Formula	Space group	System	Theory	Remark	Result	observed
thorite (ThSiO4)	-	substitutional La on the Th site, substitution level 1/8	SCAN	doubtful: it includes the strain energy of another functional's geometry	ΔE_sub 3.83 eV	-
Zn2SeTe	P3m1	-	PBE	-	calculated electronic band gap 0.56 eV	ZnSe0.5Te0.5 (alloy, F-43m): band gap = 2.12 eV
orthorhombic Ti2SiGe	Cmmm	-	PBEsol	-	lattice parameter along the a axis 3.643 angstrom; lattice constant b 4.324 angstrom; unit-cell edge length c 7.542 angstrom	-
rock-salt TiN(110)	-	5.9 Å thin film	MEAM (force field)	-	surface formation energy 3.22 J/m2	-
trigonal SnPt2S6	P-31m	-	PBE+D3(BJ)	-	calculated electronic band gap 0.85 eV	-
β-Sn3N4(0001)	P63/m	5.2 Å thin film	r2SCAN	-	surface formation energy 1.85 J/m2	-
4H-SnS2	P63mc	ultrathin sheet, 1L nanosheet	r2SCAN+D3(BJ)	-	conduction band minimum below the vacuum level 5.18 eV	SnS2 (P-3m1): electron affinity = 4.16 eV (single crystal, 300 K, slight surface contamination, possible band bending, XPS and IPES)
cubic Te3Se5	Pm-3m	-	LAK	-	bulk modulus 59 GPa	-
hcp Hf	P63/mmc	(10-10) surface, 13.7 Å film	PBEsol	-	calculated electronic band gap 0.00 eV	bulk Hf (P63/mmc): band gap = 0 eV (a metal, no gap)
rhombohedral Mg2SnSiO6	R3	neutral interstitial O, 40-site supercell, all Δμ = 0 relative to the elemental phases	PBE+D3(BJ)	doubtful: it includes the strain energy of another functional's geometry	defect formation energy 2.48 eV	-
cubic perovskite KMnF3	Pm-3m	substitutional Cu on the Mn site, substitution level 1/8	PBEsol	-	net spin magnetisation per cell 4 μB; highest spin moment of any atom 4.366 μB	-
R8 Ge(11-20)	-	film thickness: 7.5 Å, termination: H	r2SCAN	-	calculated electronic band gap 1.24 eV	-
monoclinic Bi5SbTe9	Cm	ultrathin sheet, 1L nanosheet	PBE+D3(BJ)	-	cleaving energy 0.44 J/m2	-
orthorhombic Ag3PS4(100)	Pmn21	7.5 Å thin film	PBEsol	-	surface formation energy 0.30 J/m2	-
tetragonal ZrC	I4/mmm	-	PBEsol	-	volume 12.7 Å³/atom	ZrC (Fm-3m): volume = 12.98 Å³/atom (298 K, diffraction)
trigonal Al6P5As	P3m1	neutral P vacancy defect (site 2 of 5), supercell size: 48 atoms	LDA	doubtful: the moment doesn't fit the electron count, so bands are partly filled on this k-mesh	net spin magnetisation per cell 0.572 μB; highest spin moment of any atom 0.035 μB	-
palladosilicide (Pd2Si)	-	-	PBEsol	-	near-Fermi-level density of states (DOS, window half-width ≈ 0.2 eV) 0.236 states/eV per atom	-
rhombohedral MgGeBr6	R3	ultrathin sheet, 2-layer-thick film	r2SCAN	doubtful	conduction-band effective mass 0.96 m0	-
rhombohedral TiTaSi2	R-3m	-	PBE	-	near-Fermi-level density of states (DOS, window half-width ≈ 0.2 eV) 0.614 states/eV per atom; mean Fermi velocity ⟨v_F⟩ 4.007 10⁵ m/s	-
L12 Pd3Au	-	-	PBE	-	bulk modulus 163 GPa	-
ilmenite CdSnO3(11-20)	R-3	11.0 Å thin film	AM05	doubtful: it includes the strain energy of another functional's geometry	surface formation energy 1.17 J/m2	-
rhombohedral HgIn	R-3m	substitutional Zn on the In site, Zn doping level: 12.5%	PBE	doubtful: differences from other cells or methods may come from unequal k-meshes, smearings or other settings	near-Fermi-level density of states (DOS, window half-width ≈ 0.4 eV) 0.383 states/eV per atom	-
rock-salt PbSe	Fm-3m	(001) surface, 15.5 Å film	PBE	-	conduction band minimum below the vacuum level 3.78 eV	PbSe (Fm-3m): electron affinity = 4.2 eV
orthorhombic WMo3O12	Amm2	-	LDA	-	calculated electronic band gap 0.00 eV	-
rhombohedral MgInAlO4(11-20)	R3m	8.3 Å thin film	PBE0	-	conduction band minimum below the vacuum level 3.07 eV	-
NbN	-	thin film exposing the (11-20) face, around 9 angstroms thick, outermost niobium swapped out for tantalum	LDA	-	vacuum work function 4.73 eV	-
rock-salt ZrN	Fm-3m	neutral Zr vacancy defect, supercell of 32 atoms, under zirconium-rich conditions	PBE	doubtful: it includes the strain energy of another functional's geometry	defect formation energy 2.81 eV	-
tetragonal HfZrTi2O8	I-4	-	MACE-MPA-0 (machine-learned potential)	-	formation energy -3.39 eV per atom	-
trigonal TiMoS2Te2	P3m1	-	PBE+D3(BJ)	-	near-Fermi-level density of states (DOS, window half-width ≈ 0.4 eV) 0.445 states/eV per atom	-
Ba5Ta2Nb2O15	P-3m1	-	PBEsol	-	hole effective mass (harmonic mean over directions) 1.451 m0; modulus of rigidity (Hill average) 64.20 GPa; E_Hill 164.4 GPa; stiffness matrix element C11 243.1 GPa; stiffness matrix element C12 82.38 GPa; stiffness matrix element C13 73.68 GPa	-
rock-salt ScSb	Fm-3m	(001) surface, 11.8 Å film	PBE	-	vacuum work function 4.31 eV	-
chalcopyrite AgGaS2(110)	-	8.0 Å thin film	LDA	-	conduction band minimum below the vacuum level 4.62 eV	-